EuMnS2 [Pnma]; PBE+U; cell volume per atom 22.9 Å^3/atom
In2AlP3 [I-4m2]; GW (G0W0 from PBE); calculated band gap Eg 1.95 eV
Ba2ZrSnO6 [P4/mmm], -1.2% biaxial strain in the (110) plane; SevenNet-0 (machine-learned potential); elastic strain energy 4.131 meV atom⁻¹; average in-plane stress (σxx + σyy)/2 (tensile > 0) -3.747 GPa
VH2 [Fm-3m], on the lattice of TiH2; PBEsol; average distance from each atom to its closest neighbor 1.895 Å; average distance from the V site to its 8 nearest neighbors 1.895 Å
ScLaBiFeO6 [R3], -1.5% uniaxial strain along [0001]; PBEsol (remark: not the ground state); net spin moment 0.50 μ_B/atom
YInGeMoS8 [I-4m2]; LDA; calculated band gap Eg 0.00 eV
omeiite (OsAs2), +1.5% biaxial strain in the (010) plane; PBEsol; calculated band gap Eg 0.54 eV [measured: unstrained OsAs2 (Pnnm): optical gap 0.9 eV (298 K, approximate, diffuse reflectance)]
PbCl2 [P42/mnm]; LDA; electron effective mass m* 0.59 m_e
Pd8PI [P-4], -2% uniaxial strain along [110]; PBE; calculated band gap Eg 0.00 eV
Mn3ZnTe4 [P-43m]; LDA; cell volume per atom 28.1 Å^3/atom
NbWV2O8 [P2/m], +2% uniaxial strain along [100]; PET-OMat-S (machine-learned potential) (remark: doubtful: it relaxed to a cell whose proportions differ from the given one's by over 8%); cell volume per atom 11.6 Å^3/atom
PtPdNi2Si4 [Pm], +1.6% biaxial strain in the (010) plane; PBE; DOS within ~0.2 eV of EF 0.288 states/eV per atom
HfSi2 [Fm-3m]; MACE-MPA-0 (machine-learned potential); total energy with respect to the Cmcm structure 819.6 meV atom⁻¹
zinc-blende InN; PBE+SOC; K0 111 GPa [measured: InN (P63mc): bulk modulus 125.5 GPa (powder, x-ray diffraction in a diamond-anvil cell)]
LiInSnO4 [Pmc21]; PBE; cell volume per atom 12.5 Å^3/atom
Cd2SSe [P-4m2], +1.5% biaxial strain in the (001) plane; vdW-DF-cx; cell volume per atom 27.4 Å^3/atom